Formula	Symmetry	Case	Method	Remark	Result	measured
monoclinic Pt3NiGe2Si2	Pm	ε_biax = -3% in the (001) plane	DFT (PBE)	-	volume 15.0 Å³/atom	-
trigonal Gd2O2Se (gadolinium oxyselenide)	P-3m1	-	SCAN	-	largest spin moment on one atom 6.838 μB	-
C14 NbFe2	-	+2% biaxial strain in (0001), no Poisson relaxation	RPBE	-	density of states within about 0.4 eV of the Fermi level 1.288 states/eV per atom; spin polarisation near the Fermi level -2.13 %; largest spin moment on one atom 1.960 μB	-
rhombohedral Ti4CN3	R-3m	ε_biax = -1.5% in the (0001) plane	DFT (PBE)	-	lattice constant a 2.972 Å; lattice constant c 29.87 Å; density 5.352 g/cm³; mean distance to the nearest neighbour 2.112 Å; shortest distance from N to its first shell of neighbours 2.108 Å; longest distance from N to its first shell of neighbours 2.144 Å	-
Ge4S3Se5	C2	+2% biaxial strain in the (001) plane	DFT (PBE)	-	hole mass (harmonic mean over directions) 1.739 m_e; energy relative to the unstrained cell 2.797 meV/atom; mean in-plane stress, positive in tension 0.779 GPa	-
TaNbSe8	P422	-	DFT (PBEsol)	-	volume 22.0 Å³/atom	-
Hf2SiN4	Fd-3m	+3% biaxial strain in the (111) plane, other dimensions held	r2SCAN meta-GGA	-	energy relative to the unstrained cell 36.82 meV/atom; mean in-plane stress, positive in tension 16.34 GPa	-
orthorhombic La2Co3Cu3	Pmmm	-	revPBE	doubtful	density of states within about 0.2 eV of the Fermi level 0.612 states/eV per atom	-
N-phase sodium niobium oxide	-	-	r2SCAN meta-GGA	-	theoretical band gap 3.33 eV	NaNbO3 (Pbcm): band gap = 3.4 eV (photoconductivity)
trigonal Cd3SeTe2	P3m1	-3.6% [0001] uniaxial strain	PET-MAD-S 1.6 (machine-learned potential)	without LO-TO splitting	top optical phonon 181 cm-1	-
L10 NiFe	P4/mmm	-	vdW-DF-C09	-	net moment 1.64 μB/atom	Fe0.5Ni0.5 (alloy, Fm-3m): saturation moment per atom = 1.65 μB (magnetisation)
monoclinic PdNi3Si4	Pm	+2.25% biaxial strain in (100), no Poisson relaxation	vdW-DF	-	density of states within about 0.2 eV of the Fermi level 0.313 states/eV per atom	-